Relaxed structures from a DFT study of Mn on Zr's site in Pb2ZrTiO6 (R3m)

They can include metastable forms and reference structures, such as a clean host or a free molecule. Learned potentials proposed many of the starting structures, and made any amorphous part.

A periodic cell (1 Mn, 36 O, 12 Pb, 6 Ti and 5 Zr atoms, charge +1, net moment 4 μB), relaxed in DD-RSH-CAM with forces of up to 0.14 eV/Å left:
60
Lattice="5.7339 -6.621 -4.7477 -2.867 8.2762 -4.7477 5.7339 6.621 4.7477" pbc="T T T"
O 4.432 2.5 -7.841
Pb 3.121 4.853 -7.184
Ti 2.721 1.59 -6.168
O 4.302 0.894 -5.401
O 4.336 5.78 -5.356
O 2.934 3.321 -5.317
O 7.1 5.723 -5.319
O 1.437 5.877 -5.296
O 5.713 -1.733 -5.199
Pb 5.591 3.355 -4.795
Pb 3.023 -1.647 -4.734
Pb 2.791 8.25 -4.745
Zr 5.919 0.013 -3.947
Zr 2.752 4.959 -3.882
Zr 8.559 5.04 -3.885
O 1.341 9.167 -3.111
O 7.28 -0.916 -2.851
O 4.198 -0.629 -2.932
O 5.608 1.787 -2.889
O 4.379 4.251 -2.913
O 2.898 6.761 -2.881
O 8.592 6.769 -2.85
O 1.291 4.046 -2.847
O 7.059 4.12 -2.804
O 4.17 9.104 -2.822
O 7.324 9.131 -2.828
Pb 5.552 6.349 -2.482
Pb -0.076 7.072 -2.549
Pb 2.487 11.334 -2.494
Pb 3.236 1.337 -2.362
Pb 8.866 1.877 -2.447
Ti 2.793 -1.797 -1.472
Ti 5.854 3.286 -1.508
Ti 8.601 -1.505 -1.411
Ti 0.099 3.337 -1.43
Ti 2.984 8.23 -1.433
O 4.208 2.439 -0.665
O 2.899 0.066 -0.587
O 5.645 4.932 -0.55
O 1.409 7.505 -0.636
O 2.834 9.908 -0.578
O 1.423 2.429 -0.547
O 7.115 2.509 -0.506
O 10.022 2.486 -0.536
O 4.271 7.446 -0.499
O 8.622 -0.022 -0.438
O 7.195 7.454 -0.439
O 4.357 12.429 -0.449
Pb 0.077 0.147 -0.009
Pb 2.954 4.776 -0.019
Pb 5.653 9.879 0.09
Mn 2.852 1.638 0.658
Zr 8.607 1.654 0.969
Zr 5.757 6.527 0.969
O 2.89 3.166 1.638
O 8.666 3.471 1.909
O 4.207 5.632 1.919
O 5.577 8.314 1.9
O 4.254 10.617 1.879
O 7.29 5.782 1.955

A periodic cell (36 O, 12 Pb, 6 Ti and 6 Zr atoms), relaxed in HSE06 with forces of up to 0.14 eV/Å left:
60
Lattice="5.7339 -6.621 -4.7477 -2.867 8.2762 -4.7477 5.7339 6.621 4.7477" pbc="T T T"
O 4.225 2.411 -7.627
Ti 2.858 1.638 -6.232
O 5.706 -1.654 -5.317
O 4.27 0.824 -5.325
O 2.878 3.319 -5.321
O 1.436 5.805 -5.33
O 4.309 5.805 -5.32
O 7.153 5.779 -5.332
Pb 2.945 -1.65 -4.751
Pb 2.849 8.244 -4.762
Pb 5.721 3.356 -4.748
Zr 5.792 0.01 -3.867
Zr 2.846 4.946 -3.861
Zr 8.593 4.983 -3.867
O 7.263 -0.879 -2.856
O 4.22 -0.823 -2.898
O 5.65 1.764 -2.87
O 1.316 4.106 -2.862
O 7.086 4.071 -2.886
O 4.401 4.161 -2.882
O 2.855 6.723 -2.899
O 8.545 6.736 -2.873
O 1.521 9.069 -2.887
O 4.217 9.056 -2.851
O 7.261 9.108 -2.878
Pb 2.965 1.494 -2.458
Pb 5.761 -3.351 -2.412
Pb 8.714 1.761 -2.424
Pb 5.695 6.561 -2.415
Pb 0.03 6.667 -2.406
Ti 2.857 -1.703 -1.482
Ti 8.581 -1.621 -1.481
Ti 0.046 3.322 -1.484
Ti 5.744 3.288 -1.485
Ti 2.887 8.293 -1.495
O 2.919 0 -0.595
O 4.299 2.53 -0.56
O 7.144 2.489 -0.566
O 10.014 2.498 -0.578
O 5.717 4.978 -0.577
O 1.413 7.46 -0.595
O 4.276 7.457 -0.563
O 7.156 7.489 -0.553
O 2.861 9.934 -0.59
O 4.32 12.433 -0.552
O 8.625 -0.007 -0.548
O 1.387 2.479 -0.546
Pb 11.425 0.023 0.003
Pb 2.936 4.936 -0.006
Pb 5.72 9.897 0.006
Zr 2.859 1.641 0.856
Zr 8.586 1.662 0.891
Zr 5.757 6.607 0.883
O 2.88 3.395 1.86
O 8.618 3.432 1.866
O 4.237 5.717 1.868
O 7.275 5.788 1.885
O 5.688 8.37 1.872
O 4.332 10.673 1.866
Pb 5.625 3.297 2.319

A periodic cell (36 O, 12 Pb, 6 Ti and 6 Zr atoms), relaxed in DD-RSH-CAM with forces of up to 0.10 eV/Å left:
60
Lattice="5.7339 -6.621 -4.7477 -2.867 8.2762 -4.7477 5.7339 6.621 4.7477" pbc="T T T"
Pb 2.854 1.67 -9.474
O 4.257 2.377 -7.64
Ti 2.806 1.682 -6.231
O 5.702 -1.68 -5.309
O 4.284 0.828 -5.328
O 2.875 3.304 -5.314
O 1.437 5.816 -5.339
O 4.309 5.809 -5.331
O 7.149 5.79 -5.327
Pb 2.943 -1.638 -4.724
Pb 5.653 3.374 -4.731
Pb 2.867 8.282 -4.722
Zr 5.763 0.042 -3.869
Zr 2.799 4.967 -3.863
Zr 8.577 4.972 -3.85
O 4.255 -0.88 -2.898
O 7.235 -0.903 -2.878
O 5.672 1.779 -2.867
O 1.32 4.058 -2.867
O 7.055 4.106 -2.874
O 4.365 4.159 -2.903
O 2.892 6.728 -2.88
O 8.602 6.713 -2.879
O 1.51 9.058 -2.891
O 4.203 9.082 -2.881
O 7.274 9.066 -2.873
Pb 5.711 -3.184 -2.399
Pb 2.883 1.626 -2.391
Pb 8.755 1.677 -2.398
Pb 5.636 6.497 -2.42
Pb -0.105 6.765 -2.403
Pb 2.815 11.519 -2.386
Ti 2.829 -1.664 -1.485
Ti 8.597 -1.636 -1.482
Ti 5.765 3.271 -1.485
Ti 0.024 3.352 -1.477
Ti 2.863 8.265 -1.486
O 2.877 0.002 -0.603
O 8.621 -0.006 -0.571
O 1.412 2.483 -0.576
O 4.302 2.499 -0.584
O 7.139 2.494 -0.559
O 10.032 2.478 -0.582
O 5.701 4.974 -0.585
O 1.434 7.455 -0.588
O 4.273 7.459 -0.573
O 2.866 9.933 -0.597
O 4.313 12.434 -0.563
O 7.18 7.475 -0.549
Pb 2.898 4.97 0.023
Pb 5.683 9.89 0.034
Zr 2.856 1.668 0.872
Zr 8.604 1.657 0.902
Zr 5.761 6.588 0.881
O 2.899 3.409 1.859
O 8.62 3.412 1.874
O 4.203 5.764 1.866
O 7.282 5.762 1.88
O 5.673 8.351 1.857
O 4.336 10.668 1.867

A periodic cell (1 Mn, 36 O, 12 Pb, 6 Ti and 5 Zr atoms, charge +3, net moment 2 μB), relaxed in HSE06 with forces of up to 0.24 eV/Å left:
60
Lattice="5.7339 -6.621 -4.7477 -2.867 8.2762 -4.7477 5.7339 6.621 4.7477" pbc="T T T"
O 4.549 2.443 -7.714
O 1.625 2.661 -7.504
Ti 2.773 1.669 -6.073
O 4.241 0.707 -5.396
O 7.09 5.591 -5.395
O 1.471 5.744 -5.336
O 4.342 5.752 -5.327
O 5.802 -1.817 -5.197
O 2.943 3.193 -5.131
Pb 5.643 3.445 -4.877
Pb 2.936 -1.582 -4.729
Pb 5.78 -6.049 -4.405
Zr 8.55 5.005 -3.97
Zr 5.806 0.084 -3.883
Zr 2.815 4.968 -3.854
O 8.568 7.009 -3.279
O 1.456 9.251 -3.05
O 4.321 -0.898 -2.888
O 5.678 1.804 -2.863
O 2.795 6.766 -2.887
O 7.273 -0.892 -2.839
O 1.39 3.958 -2.759
O 4.407 4.241 -2.834
O 7.098 4.212 -2.797
O 4.21 9.1 -2.76
Pb -0.042 6.95 -2.572
Pb 5.716 -2.984 -2.461
Pb 8.756 1.753 -2.47
Pb 5.658 6.389 -2.48
Pb 2.744 11.382 -2.507
Pb 2.894 1.583 -2.443
Ti -0.051 3.444 -1.599
Ti 2.808 -1.709 -1.468
Ti 5.76 3.283 -1.499
Ti 2.937 8.194 -1.451
Ti 8.63 -1.532 -1.403
O 1.349 2.007 -0.56
O 4.184 2.485 -0.565
O 1.386 7.491 -0.627
O 3.073 -0.032 -0.455
O 10.143 2.268 -0.526
O 7.14 2.468 -0.524
O 5.699 4.926 -0.525
O 4.202 7.331 -0.524
O 7.162 7.408 -0.531
O 2.926 9.893 -0.489
O 4.386 12.353 -0.532
O 8.769 -0.072 -0.41
Pb 5.577 -0.001 -0.078
Pb 2.882 4.964 -0.101
Pb 5.653 9.868 -0.057
Mn 2.96 1.558 0.663
Zr 8.509 1.694 0.933
Zr 5.726 6.51 0.947
O 2.755 3.131 1.584
O 5.53 8.33 1.774
O 8.595 3.453 1.875
O 4.191 5.567 1.89
O 7.303 5.828 1.983
O 4.316 10.732 1.999

A periodic cell (1 Mn, 36 O, 12 Pb, 6 Ti and 5 Zr atoms, charge +2, net moment 1 μB), relaxed in HSE06 with forces of up to 0.14 eV/Å left:
60
Lattice="5.7339 -6.621 -4.7477 -2.867 8.2762 -4.7477 5.7339 6.621 4.7477" pbc="T T T"
O 4.415 2.511 -7.868
O 1.598 2.524 -7.572
Pb 2.961 4.79 -7.19
Ti 2.727 1.576 -6.186
O 4.291 0.891 -5.353
O 5.662 -1.642 -5.316
O 2.934 3.327 -5.329
O 1.413 5.848 -5.308
O 4.314 5.816 -5.319
O 7.116 5.755 -5.344
Pb 2.998 -1.7 -4.77
Pb 5.619 3.252 -4.85
Zr 5.85 -0.031 -3.883
Zr 2.803 4.979 -3.883
Zr 8.519 4.994 -3.886
O 1.284 9.229 -3.108
O 7.275 -0.959 -2.86
O 4.19 -0.77 -2.888
O 5.635 1.766 -2.868
O 1.291 4.097 -2.851
O 4.35 4.202 -2.861
O 2.85 6.791 -2.895
O 8.627 6.769 -2.857
O 7.043 4.146 -2.797
O 4.128 9.132 -2.845
Pb 3.076 1.543 -2.529
Pb 5.629 6.316 -2.504
Pb 8.798 1.873 -2.446
Pb -0.131 6.712 -2.421
Ti 2.896 -1.664 -1.501
Ti 5.76 3.237 -1.471
Ti 0.076 3.322 -1.464
Ti 8.584 -1.515 -1.427
Ti 2.969 8.242 -1.421
O 2.839 0.09 -0.587
O 4.206 2.478 -0.58
O 1.379 7.534 -0.628
O 4.309 12.425 -0.552
O 8.571 0.004 -0.481
O 1.424 2.487 -0.498
O 7.103 2.502 -0.508
O 10.001 2.54 -0.528
O 5.592 4.953 -0.55
O 4.239 7.431 -0.483
O 7.172 7.446 -0.473
O 2.865 9.923 -0.547
Pb 5.793 -0.03 -0.069
Pb 3.071 4.875 -0.128
Pb 0.127 0.053 -0.035
Pb 5.65 9.973 0.038
Mn 2.795 1.613 0.583
Zr 5.744 6.584 0.938
Zr 8.616 1.648 0.95
O 2.811 3.144 1.657
O 8.617 3.426 1.916
O 4.205 5.61 1.876
O 7.197 5.682 1.927
O 5.61 8.347 1.939
O 4.29 10.678 1.875
Pb 5.817 3.386 2.349

A periodic cell (1 Mn, 36 O, 12 Pb, 6 Ti and 5 Zr atoms, charge +1, net moment 2 μB), relaxed in HSE06 with forces of up to 0.15 eV/Å left:
60
Lattice="5.7339 -6.621 -4.7477 -2.867 8.2762 -4.7477 5.7339 6.621 4.7477" pbc="T T T"
O 4.385 2.574 -7.829
O 1.609 2.525 -7.587
Pb 3.437 4.654 -7.189
Ti 2.73 1.543 -6.207
O 4.293 0.897 -5.357
O 2.933 3.351 -5.383
O 4.312 5.737 -5.4
O 5.701 -1.699 -5.259
O 7.103 5.761 -5.311
O 1.362 5.887 -5.23
Pb 2.947 -1.675 -4.713
Pb 5.727 3.285 -4.749
Zr 5.797 -0.033 -3.873
Zr 2.775 4.978 -3.908
Zr 8.566 5.052 -3.883
O 1.309 9.11 -3.099
O 7.246 -0.975 -2.872
O 4.171 -0.745 -2.882
O 5.666 1.766 -2.862
O 1.305 4.065 -2.87
O 4.37 4.215 -2.899
O 2.912 6.756 -2.889
O 8.619 6.787 -2.854
O 7.068 4.122 -2.823
O 4.138 9.151 -2.846
Pb 2.976 1.498 -2.49
Pb 8.778 1.894 -2.455
Pb 5.544 6.344 -2.507
Pb -0.012 6.997 -2.494
Pb 2.738 11.453 -2.439
Ti 2.864 -1.723 -1.483
Ti 5.758 3.253 -1.47
Ti 0.053 3.36 -1.461
Ti 8.637 -1.492 -1.443
Ti 2.948 8.241 -1.444
O 2.802 0.091 -0.579
O 4.224 2.451 -0.564
O 5.63 4.959 -0.572
O 1.402 7.499 -0.616
O 2.821 9.928 -0.571
O 8.585 -0.016 -0.467
O 1.404 2.466 -0.538
O 7.099 2.517 -0.509
O 9.996 2.499 -0.543
O 4.256 7.471 -0.517
O 7.172 7.459 -0.475
O 4.291 12.43 -0.533
Pb 0.152 0.135 -0.106
Pb 2.894 4.801 -0.053
Pb 5.662 0.062 -0.031
Pb 5.652 9.926 0.039
Mn 2.891 1.63 0.639
Zr 5.716 6.558 0.921
Zr 8.644 1.665 0.961
O 2.793 3.17 1.662
O 8.604 3.447 1.912
O 4.175 5.645 1.902
O 7.215 5.758 1.91
O 5.601 8.326 1.903
O 4.279 10.641 1.869

A periodic cell (36 O, 12 Pb, 6 Ti and 6 Zr atoms), relaxed in HSE06 with forces of up to 0.13 eV/Å left:
60
Lattice="5.7339 -6.621 -4.7477 -2.867 8.2762 -4.7477 5.7339 6.621 4.7477" pbc="T T T"
O 4.275 2.356 -7.619
Ti 2.835 1.702 -6.227
O 5.732 -1.68 -5.298
O 4.282 0.8 -5.313
O 2.89 3.294 -5.293
O 1.446 5.803 -5.327
O 4.318 5.809 -5.317
O 7.159 5.782 -5.32
Pb 2.952 -1.619 -4.745
Pb 5.686 3.394 -4.749
Zr 5.775 0.053 -3.873
Zr 2.834 4.984 -3.86
Zr 8.602 4.97 -3.859
O 4.293 -0.913 -2.885
O 7.25 -0.902 -2.87
O 5.679 1.772 -2.855
O 1.355 4.052 -2.861
O 4.383 4.149 -2.888
O 7.08 4.094 -2.871
O 2.872 6.735 -2.874
O 8.58 6.707 -2.878
O 1.528 9.078 -2.889
O 4.225 9.065 -2.87
O 7.284 9.076 -2.869
Pb 5.69 -3.14 -2.438
Pb 2.898 1.67 -2.415
Pb 8.763 1.695 -2.42
Pb 5.721 6.547 -2.422
Pb -0.067 6.769 -2.422
Pb 2.792 11.513 -2.418
Ti 2.837 -1.652 -1.481
Ti 8.6 -1.629 -1.482
Ti 5.774 3.284 -1.48
Ti 0.034 3.352 -1.471
Ti 2.889 8.268 -1.484
O 2.91 0.007 -0.589
O 8.644 -0.004 -0.563
O 1.422 2.473 -0.563
O 4.308 2.514 -0.57
O 10.039 2.488 -0.573
O 5.729 4.98 -0.576
O 1.439 7.462 -0.58
O 4.284 7.454 -0.557
O 7.175 7.477 -0.558
O 2.884 9.939 -0.593
O 7.147 2.485 -0.546
O 4.322 12.454 -0.543
Pb 5.736 0.02 0.004
Pb 11.447 0.006 0.003
Pb 2.916 4.982 0.003
Pb 5.726 9.915 0.017
Zr 2.854 1.67 0.874
Zr 8.611 1.665 0.901
Zr 5.774 6.598 0.885
O 2.92 3.409 1.867
O 8.625 3.411 1.883
O 4.225 5.762 1.877
O 7.305 5.781 1.889
O 5.686 8.357 1.865
O 4.361 10.681 1.877

A periodic cell (1 Mn, 36 O, 12 Pb, 6 Ti and 5 Zr atoms, charge +2, net moment 1 μB), relaxed in DD-RSH-CAM with forces of up to 0.16 eV/Å left:
60
Lattice="5.7339 -6.621 -4.7477 -2.867 8.2762 -4.7477 5.7339 6.621 4.7477" pbc="T T T"
O 4.529 2.429 -7.88
O 1.62 2.518 -7.612
Ti 2.695 1.596 -6.162
O 4.249 0.847 -5.363
O 5.691 -1.634 -5.344
O 2.924 3.294 -5.325
O 7.088 5.735 -5.338
O 1.444 5.823 -5.344
O 4.322 5.781 -5.329
Pb 5.559 3.381 -4.862
Pb 3.068 -1.661 -4.754
Zr 2.788 4.99 -3.88
Zr 8.519 5.021 -3.907
Zr 5.88 0.016 -3.839
O 1.429 9.308 -3.159
O 4.279 -0.843 -2.929
O 1.289 4.079 -2.856
O 4.361 4.207 -2.909
O 2.833 6.771 -2.868
O 8.573 6.785 -2.889
O 7.274 -0.975 -2.844
O 5.622 1.774 -2.845
O 7.044 4.139 -2.791
O 4.169 9.127 -2.811
Pb 3.067 1.561 -2.537
Pb 8.848 1.907 -2.46
Pb 5.624 6.362 -2.461
Pb 2.799 11.323 -2.495
Pb 5.679 -3.188 -2.375
Pb -0.077 6.67 -2.343
Ti 2.781 -1.678 -1.487
Ti 5.81 3.265 -1.512
Ti 8.588 -1.507 -1.42
Ti 0.112 3.305 -1.44
Ti 2.944 8.203 -1.428
O 2.974 0.097 -0.606
O 4.165 2.526 -0.619
O 5.595 4.963 -0.556
O 1.386 7.487 -0.627
O 2.846 9.915 -0.587
O 8.665 -0.01 -0.46
O 1.416 2.458 -0.514
O 7.073 2.501 -0.486
O 10.012 2.538 -0.533
O 4.214 7.411 -0.477
O 7.124 7.457 -0.485
O 4.345 12.457 -0.49
Pb 3.078 4.893 -0.106
Pb 5.65 0.029 -0.011
Pb 11.398 0.048 -0.041
Pb 5.64 9.943 0.06
Mn 2.95 1.605 0.528
Zr 8.604 1.668 0.951
Zr 5.759 6.541 0.97
O 2.792 3.083 1.677
O 4.255 10.656 1.843
O 8.624 3.435 1.926
O 4.195 5.62 1.892
O 5.592 8.333 1.927
O 7.285 5.773 1.951

A periodic cell (1 Mn, 36 O, 12 Pb, 6 Ti and 5 Zr atoms, charge +1, net moment 2 μB), relaxed in DD-RSH-CAM:
60
Lattice="5.7339 -6.621 -4.7477 -2.867 8.2762 -4.7477 5.7339 6.621 4.7477" pbc="T T T"
O 4.355 2.569 -7.874
Ti 2.718 1.602 -6.175
O 4.296 0.871 -5.365
O 5.675 -1.659 -5.32
O 2.929 3.307 -5.323
O 4.321 5.804 -5.346
O 7.119 5.773 -5.312
O 1.364 5.86 -5.252
Pb 5.666 3.293 -4.79
Pb 2.959 -1.667 -4.714
Zr 5.828 -0.019 -3.868
Zr 2.79 4.976 -3.912
Zr 8.538 5.026 -3.882
O 1.254 9.164 -3.107
O 4.176 -0.774 -2.883
O 5.645 1.764 -2.878
O 1.289 4.095 -2.869
O 4.376 4.22 -2.901
O 2.889 6.79 -2.907
O 8.658 6.759 -2.854
O 4.147 9.125 -2.876
O 7.252 -0.932 -2.841
O 7.066 4.106 -2.831
O 7.297 9.085 -2.805
Pb 6.111 -3.482 -2.531
Pb 3.021 1.508 -2.49
Pb 5.582 6.337 -2.468
Pb 8.735 1.902 -2.414
Pb -0.124 6.759 -2.395
Ti 2.911 -1.691 -1.488
Ti 5.736 3.249 -1.469
Ti 0.056 3.333 -1.486
Ti 8.618 -1.524 -1.427
Ti 2.961 8.214 -1.429
O 2.797 0.09 -0.587
O 1.411 2.481 -0.55
O 4.207 2.487 -0.613
O 5.637 4.945 -0.561
O 1.405 7.5 -0.614
O 2.835 9.909 -0.607
O 4.285 12.432 -0.561
O 8.536 -0.008 -0.475
O 7.094 2.485 -0.539
O 9.997 2.523 -0.544
O 7.179 7.448 -0.469
O 4.276 7.46 -0.517
Pb 5.884 0.009 -0.06
Pb 0.183 0.047 -0.048
Pb 2.967 4.773 -0.011
Pb 5.655 9.949 0.047
Mn 2.787 1.671 0.602
Zr 5.718 6.585 0.941
Zr 8.663 1.657 0.97
O 2.801 3.17 1.647
O 8.576 3.44 1.919
O 4.199 5.638 1.911
O 7.2 5.728 1.906
O 5.621 8.358 1.909
O 4.289 10.655 1.86
Pb 5.783 3.334 2.356
